Calculated properties

Br2 H4 Ni1 O2 (C2/m) | HISS | calculated band gap 4.4 eV
Cd3ZnTe3S (Pmm2), +2% uniaxial strain along [001] | mBJ | calculated band gap 1.5 eV
NbAlC (P4/nmm) | DFT-PBEsol | calculated band gap 0.0 eV
KTiO3 (C2/m) | DFT-HSE06 | calculated band gap 3.4 eV
Ba1 O2 V1 (R-3m) | PBEsol+DMFT (remark: not the ground state) | calculated band gap 2.1 eV
Li2ZnPbO4 (I-42m), on the lattice of Li2CdPbO4 | GW (G0W0 from HSE06) | calculated band gap 2.3 eV
Au1 Ca2 Pd1 (Fm-3m) | HSE12s | calculated band gap 0.0 eV
Ca1 Cu1 Ni1 (Imma) | DFT-HSE06 | calculated band gap 0.0 eV
Cd1 In1 Sb1 Te1 (R3m) | DFT-HSE06 | calculated band gap 0.7 eV
Be1 Cd2 Te3 (P3m1), +1.2% (0001) biaxial strain | DFT-HSE06 | calculated band gap 1.9 eV
Hf2 Ir3 Sc1 (P4/mmm) | DFT-HSE06 | calculated band gap 0.0 eV
In1 N4 Sc1 Y2 (P4mm), -2% (001) biaxial strain | SCAN0 | calculated band gap 2.4 eV
Mg3 O4 Zn1 (Pmmm) | DFT-HSE06 | calculated band gap 4.9 eV
Ge1 O8 Si1 Sr4 (F222), applied [100]–[001] shear of +1.5% | HLE16 | calculated band gap 5.4 eV
V2 W1 (I4/mmm), in the unit cell of Ta₂W | DFT-PBEsol | calculated band gap 0.0 eV
Al2 N5 Sc2 Y1 (R3m), +3% biaxial strain parallel to (0001), zero out-of-plane strain | DFT-HSE06 | calculated band gap 1.3 eV
Co1 Ge1 V1 (P6₃/mmc) | DFT-r2SCAN | calculated band gap 0.0 eV
Y4Ir3Pd (P4/mmm) | DFT-HSE06 | calculated band gap 0.0 eV
As1 Ba5 P7 (Cm), in the unit cell of Ca₅AsP₇ | WC (remark: doubtful: the gap is so narrow that the bands may be crossed or inverted) | calculated band gap 0.1 eV
Ca₃Sb₂ (calcium antimonide) (P-3m1) | TM | calculated band gap 0.4 eV
Mg5SSe4 (I4/mmm), -1.5% biaxial strain in the (001) plane | LDA (VWN) | calculated band gap 1.7 eV
2H-gallium phosphide | GW (G0W0 from r2SCAN) | calculated band gap 2.2 eV; vs measured: GaP (P63mc): band gap 2.19 eV (nanostructure, film, 10 K, photoluminescence excitation)
Cs2KCo3Se6 (C2/m), +2.4% biaxial strain in the (100) plane | GLLB-SC | calculated band gap 0.9 eV
Cu2 O2 Sr1 (I4₁/amd) | DFT-HSE06 | calculated band gap 3.2 eV; vs measured: band gap 3.2 eV (p-type)